DFT results

Crystal  Symmetry  System  observed  Theory  Remark  Result
Cu2CeGe2  I4/mmm, #139  (100) surface plane, 8.2 Å film  -  PBEsol  -  average nearest-neighbor distance 2.527 angstrom; vertical distance between the film's topmost and bottommost nuclei 6.479 angstrom; separation of the closest pair of atoms 2.370 angstrom
NbTa$_{2}$N$_{3}$  R32  tantalum-site hafnium (HfTa), 1 in 8  -  PET-OMAD-S (machine-learned potential)  -  energy of substitution -0.6 eV
In4Ga3AlN8  P3m1  Pb substituting for In (site 2 of 4), 1 in 12  -  LDA  doubtful: it includes the strain energy of another functional's geometry  energy of substitution 1.9 eV
TaC  F-43m  (110) surface, 17.0 Å film  -  PBEsol  -  computed band gap 0.0 eV
(001) AgLiF$_{4}$ surface  P2$_{1}$/c  4.0 Å film  -  r²SCAN  -  ionization energy 8.6 eV
ZnMg$_{5}$O$_{6}$  C2/m  oxygen-site phosphorus (PO) (next to 4 Mg and 2 Zn), 1 in 12  -  SevenNet-l3i5 (machine-learned potential)  -  energy of substitution 6.1 eV
Pt$_{3}$Co$_{2}$Fe  C2/m  -  -  EAM (force field)  -  lowest zone-centre optic mode frequency (negative when imaginary) 80.07 cm-1
ordered Si$_{0.5}$Ge$_{2.5}$N$_{4}$  Cc  neutral germanium vacancy (VGe) (site 5 of 5), 28-atom cell  -  PBE  -  computed largest eigenvalue gap in the neighborhood of the Fermi level 1.552 eV; computed energy gap between occupied and unoccupied states 0.041 eV
InAl$_{2}$Sc$_{3}$N$_{6}$  Cm  -  -  optB86b-vdW  -  directional harmonic mean hole mass ⟨1/m$_{h}$*⟩⁻¹ 0.604 mₑ
ZnMgSi$_{2}$N$_{4}$  P2$_{1}$  nitrogen-site sulfur (SN) (site 2 of 4), 1 in 16  -  r²SCAN  -  energy of substitution 3.9 eV
PbFCl-type BaFCl  -  neutral fluorine vacancy (VF), 24-atom cell  -  PBEsol  -  total magnetization of the cell 1 Bohr magnetons; maximum site-projected spin moment 0.028 Bohr magnetons
(100) Ti$_{2}$ZrHfN$_{4}$ surface  I4/mmm  4.4 Å film  -  PBEsol  -  DOS within ~0.2 eV of E$_{F}$ 0.498 states/eV per atom
ordered In$_{0.5}$Ga$_{0.5}$Te  P6$_{3}$mc  two-dimensional structure, 1 layer  -  PBE+D3(BJ)  -  average nearest-neighbor distance 2.691 angstrom; thickness between the outermost atoms 5.328 angstrom; length of lattice vector a 4.177 angstrom
Pb$_{2}$Ba$_{3}$Ge$_{7}$  C2/m  -  -  PBE  doubtful: the cell and its end members may not have kept one structure  ΔE$_{mix}$ vs. R$\bar{3}$m BaPb$_{3}$ and R$\bar{3}$m BaGe$_{3}$ 68.98 meV/atom
ordered Ga$_{0.6}$Al$_{0.4}$As  R3m  neutral arsenic vacancy (VAs) (site 3 of 5), 40-atom cell, from the pure elements  -  SevenNet-l3i5 (machine-learned potential)  -  formation energy E$_{f}$ 2.9 eV
(10$\bar{1}$0) wurtzite ZnO surface  P6$_{3}$mc  5.6 Å film  electron affinity = 4.6 eV ((10-10) face)  PBE  -  conduction band minimum below the vacuum level 4.5 eV
zinc-blende InAs  -  -  volume = 27.79 Å³/atom (diffraction)  PW91  -  volume 29 Å³ per atom
wurtzite MgTe  -  tellurium-site arsenic (AsTe), 1 in 18  -  r²SCAN  -  total magnetization of the cell 0.997 Bohr magnetons; maximum site-projected spin moment 0.233 Bohr magnetons
rock-salt InTe  -  -  -  PBE+SOC  -  DOS within ~0.2 eV of E$_{F}$ 0.461 states/eV per atom
(001) beta-Co surface  -  5.2 Å film  -  WC  -  DOS within ~0.2 eV of E$_{F}$ 1.487 states/eV per atom; DOS spin polarization near E$_{F}$ -78.83 %; maximum site-projected spin moment 1.878 Bohr magnetons
InGaSeTe  P3m1  neutral Se-on-Te antisite (next to 3 Ga), 32-atom cell, from the pure elements  -  PET-MAD-S 1.6+D3(BJ) (machine-learned potential)  -  formation energy E$_{f}$ -0.4 eV
ordered Cd$_{0.5}$Hg$_{0.5}$Te  P$\bar{4}$m2  -  -  PBEsol  -  volume 34 Å³ per atom
Ga$_{3}$PSb$_{2}$  P3m1  neutral antimony vacancy (VSb) (site 3 of 4), 36-atom cell  -  PBE  -  computed energy gap between occupied and unoccupied states 0.000 eV
(110) chalcopyrite GaCuSe$_{2}$ surface  -  4.0 Å film  -  PBE+U  -  surface energy γ 0.3 J/m^2